Simulation summary

* CdGa4As4S (space group No. 160): r²SCAN+rVV10 κ_L along a at 300 K (BTE, r2SCAN) 18.45 W/(m K), κ_L along b at 300 K (r2SCAN, phonon BTE) 18.45 W/(m K), lattice thermal conductivity along the c axis at 300 K (BTE, r2SCAN) 9.05 W/(m K), Λ_50 at 300 K (phonon BTE, r2SCAN) 79.8 nm, direction-averaged phonon thermal conductivity of the isotopically pure crystal at 300 K from the Boltzmann transport equation with r2SCAN 15.68 W/(m K), τ_4ph⁻¹/τ_tot⁻¹ for heat-carrying modes (r2SCAN-BTE, T = 300 K) 15.0 %
* Cs2HfS3 (space group No. 63): r²SCAN κ_L along a at 300 K (BTE, r2SCAN) 0.39 W/(m K), κ_L along b at 300 K (r2SCAN, phonon BTE) 0.46 W/(m K), lattice thermal conductivity along the c axis at 300 K (BTE, r2SCAN) 1.15 W/(m K), Λ_50 at 300 K (phonon BTE, r2SCAN) 4.5 nm, direction-averaged phonon thermal conductivity of the isotopically pure crystal at 300 K from the Boltzmann transport equation with r2SCAN 0.67 W/(m K), τ_4ph⁻¹/τ_tot⁻¹ for heat-carrying modes (r2SCAN-BTE, T = 300 K) 19.7 %
* Ga2SnTe (space group No. 122): r²SCAN κ_L along a at 300 K (BTE, r2SCAN) 9.23 W/(m K), κ_L along b at 300 K (r2SCAN, phonon BTE) 9.23 W/(m K), lattice thermal conductivity along the c axis at 300 K (BTE, r2SCAN) 8.24 W/(m K), Λ_50 at 300 K (phonon BTE, r2SCAN) 154.1 nm, direction-averaged phonon thermal conductivity of the isotopically pure crystal at 300 K from the Boltzmann transport equation with r2SCAN 9.06 W/(m K), τ_4ph⁻¹/τ_tot⁻¹ for heat-carrying modes (r2SCAN-BTE, T = 300 K) 13.0 %
* CdInSbTe (space group No. 160): r²SCAN+rVV10 κ_L along a at 300 K (BTE, r2SCAN) 5.47 W/(m K), κ_L along b at 300 K (r2SCAN, phonon BTE) 5.47 W/(m K), lattice thermal conductivity along the c axis at 300 K (BTE, r2SCAN) 5.23 W/(m K), Λ_50 at 300 K (phonon BTE, r2SCAN) 102.9 nm, direction-averaged phonon thermal conductivity of the isotopically pure crystal at 300 K from the Boltzmann transport equation with r2SCAN 5.44 W/(m K), τ_4ph⁻¹/τ_tot⁻¹ for heat-carrying modes (r2SCAN-BTE, T = 300 K) 25.6 %
* breyite (CaSiO3) (space group P-1): r²SCAN κ_L along a at 300 K (BTE, r2SCAN) 2.80 W/(m K), κ_L along b at 300 K (r2SCAN, phonon BTE) 2.76 W/(m K), lattice thermal conductivity along the c axis at 300 K (BTE, r2SCAN) 2.75 W/(m K), Λ_50 at 300 K (phonon BTE, r2SCAN) 17.6 nm, direction-averaged phonon thermal conductivity of the isotopically pure crystal at 300 K from the Boltzmann transport equation with r2SCAN 2.92 W/(m K), τ_4ph⁻¹/τ_tot⁻¹ for heat-carrying modes (r2SCAN-BTE, T = 300 K) 7.2 % [expt.: thermal conductivity = 4.04 W/(m K) (wollastonite, 298 K)]
* PrGa3(BO3)4 (space group R32): r²SCAN κ_L along a at 300 K (BTE, r2SCAN) 4.82 W/(m K), κ_L along b at 300 K (r2SCAN, phonon BTE) 4.82 W/(m K), lattice thermal conductivity along the c axis at 300 K (BTE, r2SCAN) 5.29 W/(m K), Λ_50 at 300 K (phonon BTE, r2SCAN) 12.8 nm, direction-averaged phonon thermal conductivity of the isotopically pure crystal at 300 K from the Boltzmann transport equation with r2SCAN 5.03 W/(m K), τ_4ph⁻¹/τ_tot⁻¹ for heat-carrying modes (r2SCAN-BTE, T = 300 K) 18.1 %
* monoclinic GaTe: r²SCAN+rVV10 κ_L along a at 300 K (BTE, r2SCAN) 2.22 W/(m K), κ_L along b at 300 K (r2SCAN, phonon BTE) 10.20 W/(m K), lattice thermal conductivity along the c axis at 300 K (BTE, r2SCAN) 2.76 W/(m K), Λ_50 at 300 K (phonon BTE, r2SCAN) 66.0 nm, direction-averaged phonon thermal conductivity of the isotopically pure crystal at 300 K from the Boltzmann transport equation with r2SCAN 5.49 W/(m K), τ_4ph⁻¹/τ_tot⁻¹ for heat-carrying modes (r2SCAN-BTE, T = 300 K) 8.5 % [expt.: thermal conductivity = 8 W/(m K) (single crystal, 300 K, laser flash)]
* chalcopyrite-type CuPN2: r²SCAN κ_L along a at 300 K (BTE, r2SCAN) 14.03 W/(m K), κ_L along b at 300 K (r2SCAN, phonon BTE) 14.03 W/(m K), lattice thermal conductivity along the c axis at 300 K (BTE, r2SCAN) 17.11 W/(m K), Λ_50 at 300 K (phonon BTE, r2SCAN) 317.2 nm, direction-averaged phonon thermal conductivity of the isotopically pure crystal at 300 K from the Boltzmann transport equation with r2SCAN 15.11 W/(m K), τ_4ph⁻¹/τ_tot⁻¹ for heat-carrying modes (r2SCAN-BTE, T = 300 K) 18.3 %
* NaNb3O8 (space group No. 14): r²SCAN κ_L along a at 300 K (BTE, r2SCAN) 2.72 W/(m K), κ_L along b at 300 K (r2SCAN, phonon BTE) 4.19 W/(m K), lattice thermal conductivity along the c axis at 300 K (BTE, r2SCAN) 2.42 W/(m K), Λ_50 at 300 K (phonon BTE, r2SCAN) 27.1 nm, direction-averaged phonon thermal conductivity of the isotopically pure crystal at 300 K from the Boltzmann transport equation with r2SCAN 3.08 W/(m K), τ_4ph⁻¹/τ_tot⁻¹ for heat-carrying modes (r2SCAN-BTE, T = 300 K) 4.9 %
* Mg2SeS (space group P-4m2): r²SCAN κ_L along a at 300 K (BTE, r2SCAN) 22.04 W/(m K), κ_L along b at 300 K (r2SCAN, phonon BTE) 22.04 W/(m K), lattice thermal conductivity along the c axis at 300 K (BTE, r2SCAN) 17.10 W/(m K), Λ_50 at 300 K (phonon BTE, r2SCAN) 99.4 nm, direction-averaged phonon thermal conductivity of the isotopically pure crystal at 300 K from the Boltzmann transport equation with r2SCAN 21.83 W/(m K), four-phonon contribution to the total scattering rate of heat-carrying phonons at 300 K (r2SCAN) 10.4 %
* SrLu2S4 (space group Pnma): r²SCAN κ_L along a at 300 K (BTE, r2SCAN) 1.91 W/(m K), κ_L along b at 300 K (r2SCAN, phonon BTE) 4.50 W/(m K), lattice thermal conductivity along the c axis at 300 K (BTE, r2SCAN) 2.45 W/(m K), Λ_50 at 300 K (phonon BTE, r2SCAN) 40.1 nm, direction-averaged phonon thermal conductivity of the isotopically pure crystal at 300 K from the Boltzmann transport equation with r2SCAN 2.97 W/(m K), τ_4ph⁻¹/τ_tot⁻¹ for heat-carrying modes (r2SCAN-BTE, T = 300 K) 5.7 %
* α-Al4SiC4: r²SCAN κ_L along a at 300 K (BTE, r2SCAN) 32.34 W/(m K), κ_L along b at 300 K (r2SCAN, phonon BTE) 32.34 W/(m K), lattice thermal conductivity along the c axis at 300 K (BTE, r2SCAN) 20.25 W/(m K), Λ_50 at 300 K (phonon BTE, r2SCAN) 46.5 nm, direction-averaged phonon thermal conductivity of the isotopically pure crystal at 300 K from the Boltzmann transport equation with r2SCAN 28.55 W/(m K), τ_4ph⁻¹/τ_tot⁻¹ for heat-carrying modes (r2SCAN-BTE, T = 300 K) 3.0 %
* Ga2Si2O7 (space group P21/c): r²SCAN κ_L along a at 300 K (BTE, r2SCAN) 10.68 W/(m K), κ_L along b at 300 K (r2SCAN, phonon BTE) 10.44 W/(m K), lattice thermal conductivity along the c axis at 300 K (BTE, r2SCAN) 8.98 W/(m K), Λ_50 at 300 K (phonon BTE, r2SCAN) 75.1 nm, direction-averaged phonon thermal conductivity of the isotopically pure crystal at 300 K from the Boltzmann transport equation with r2SCAN 10.24 W/(m K), τ_4ph⁻¹/τ_tot⁻¹ for heat-carrying modes (r2SCAN-BTE, T = 300 K) 6.3 %
* Zn2PI (space group No. 122): r²SCAN κ_L along a at 300 K (BTE, r2SCAN) 1.07 W/(m K), κ_L along b at 300 K (r2SCAN, phonon BTE) 1.07 W/(m K), lattice thermal conductivity along the c axis at 300 K (BTE, r2SCAN) 1.15 W/(m K), Λ_50 at 300 K (phonon BTE, r2SCAN) 7.1 nm, direction-averaged phonon thermal conductivity of the isotopically pure crystal at 300 K from the Boltzmann transport equation with r2SCAN 1.10 W/(m K), τ_4ph⁻¹/τ_tot⁻¹ for heat-carrying modes (r2SCAN-BTE, T = 300 K) 26.8 %
* BeCdGe2As4 (space group No. 82): r²SCAN+rVV10 κ_L along a at 300 K (BTE, r2SCAN) 15.31 W/(m K), κ_L along b at 300 K (r2SCAN, phonon BTE) 15.31 W/(m K), lattice thermal conductivity along the c axis at 300 K (BTE, r2SCAN) 12.14 W/(m K), Λ_50 at 300 K (phonon BTE, r2SCAN) 279.2 nm, direction-averaged phonon thermal conductivity of the isotopically pure crystal at 300 K from the Boltzmann transport equation with r2SCAN 14.77 W/(m K), τ_4ph⁻¹/τ_tot⁻¹ for heat-carrying modes (r2SCAN-BTE, T = 300 K) 11.8 %
* Cs2Pt3Se4 (space group No. 69): r²SCAN κ_L along a at 300 K (BTE, r2SCAN) 2.74 W/(m K), κ_L along b at 300 K (r2SCAN, phonon BTE) 2.42 W/(m K), lattice thermal conductivity along the c axis at 300 K (BTE, r2SCAN) 0.28 W/(m K), Λ_50 at 300 K (phonon BTE, r2SCAN) 13.7 nm, direction-averaged phonon thermal conductivity of the isotopically pure crystal at 300 K from the Boltzmann transport equation with r2SCAN 1.84 W/(m K), τ_4ph⁻¹/τ_tot⁻¹ for heat-carrying modes (r2SCAN-BTE, T = 300 K) 16.5 %